{"compound": "MgAu₂F₈", "space_group": "I422", "method": "DFT-r2SCAN", "E_form [eV atom⁻¹]": -1.86}
{"compound": "MoRuCoAl₉", "space_group": "R3", "method": "DFT (LDA)", "remark": "doubtful: it includes the strain energy of another functional's geometry", "E_form [eV atom⁻¹]": -0.29}
{"compound": "Lu₂ZnSi₂", "space_group": "Immm", "method": "DFT-r2SCAN", "E_form [eV atom⁻¹]": -0.65}
{"compound": "W4Mn3", "space_group": "R-3m", "method": "SevenNet-0 (machine-learned potential)", "E_form [eV atom⁻¹]": 0.02}
{"compound": "Ag₂FeGeSe₄", "space_group": "Pmn2₁", "method": "optB88-vdW", "remark": "not the ground state; doubtful: it includes the strain energy of another functional's geometry", "E_form [eV atom⁻¹]": -0.13, "experimental value": "Ag2FeGeSe4 (phase not stated): formation enthalpy = -228.7 kJ/mol (298 K, first of two phase regions, EMF of galvanic cells)"}
{"compound": "TiMoN₂", "space_group": "P3̄m1", "method": "DFT-r2SCAN", "E_form [eV atom⁻¹]": -1.15}
{"compound": "LaFeIrAsP", "space_group": "C222", "method": "DFT-r2SCAN", "E_form [eV atom⁻¹]": -0.81}
{"compound": "In5N3As2", "space_group": "C2", "method": "DFT-r2SCAN", "E_form [eV atom⁻¹]": -0.09}
{"compound": "Cr3Fe", "space_group": "Pm-3n", "method": "OFR2", "remark": "doubtful", "E_form [eV atom⁻¹]": 0.11}
{"compound": "CaY₃In₈", "space_group": "R3m", "method": "WC", "remark": "doubtful: it includes the strain energy of another functional's geometry", "E_form [eV atom⁻¹]": -0.41}
{"compound": "TiNiSi₃", "space_group": "Cmmm", "method": "DFT-HSE06", "E_form [eV atom⁻¹]": -0.44}
{"compound": "Sn₃SSe₃Te₂", "space_group": "P3m1", "system": "P3m1 site ordering, fraction of unlike pairs = 0%", "method": "rev-vdW-DF2", "E_form [eV atom⁻¹]": -0.25}
{"compound": "MnNiSn", "space_group": "P63/mmc", "method": "DFT-HSE06", "remark": "doubtful: it includes the strain energy of another functional's geometry", "E_form [eV atom⁻¹]": -0.19}
{"compound": "SrRu₂Ge₂", "space_group": "I4/mmm", "method": "DFT-PBEsol", "E_form [eV atom⁻¹]": -0.49}
{"compound": "Pd2Ga", "space_group": "C2/m", "method": "DFT-PBEsol", "E_form [eV atom⁻¹]": -0.61, "experimental value": "Pd2Ga (Pnma): formation enthalpy = -193 kJ/mol, or -0.667 eV per atom (give or take 0.021, by high-temperature direct synthesis calorimetry)"}
{"compound": "RuRhFe₂P₄", "space_group": "Pm", "method": "DFT-r2SCAN", "E_form [eV atom⁻¹]": -0.53}